compound; symmetry; system; functional; remark; result; expt.
CsNa2BiSe4; I-42m; -; HSE06; -; mean atomic volume 35 Å³ per atom; -
Ni2Ag3Cu2; C2/m; -; PBEsol; -; calculated electronic band gap 0.0 eV; -
NiLaCd2; Cmcm; -0.75% uniaxial strain along [010]; SevenNet-l3i5 (machine-learned potential); -; mean atomic volume 22 Å³ per atom; -
cobalt disilicide; C2/m; -; PBEsol; -; mean atomic volume 12 Å³ per atom; CoSi2 (Fm-3m): volume 12.87 Å³/atom (diffraction)
RhCu2F6; R-3; -; rVV10; -; "DOS within ~0.2 eV of EF 0.850 states/eV per atom; electron spin polarization in an energy window around EF -96.86 %; maximum site-projected spin moment 0.367 Bohr magnetons"; -
Ba2Hf13O22; Cmce; -; LDA; doubtful: it includes the strain energy of another functional's geometry; formation energy per atom -3.4 eV per atom; -
CrVZrN3; P3m1; +1.5% biaxial strain in the (0001) plane; LDA; -; "energy difference ΔE with respect to the unstrained lattice 6.104 meV/atom; ⟨σ∥⟩ (tension positive) 6.907 GPa"; -
Co2UGe2; P4/mmm; -; LDA; -; "DOS within ~0.4 eV of EF 1.795 states/eV per atom; electron spin polarization in an energy window around EF 6.44 %; maximum site-projected spin moment 1.320 Bohr magnetons"; -